First-principles data

With GFN1-xTB (tight binding), we obtain for rock-salt titanium monocarbide (at 12 GPa) a volume of 9.4 Å³ per atom. Experimentally, TiC (Fm-3m) at ambient pressure has a volume of 10.13 Å³/atom (diffraction).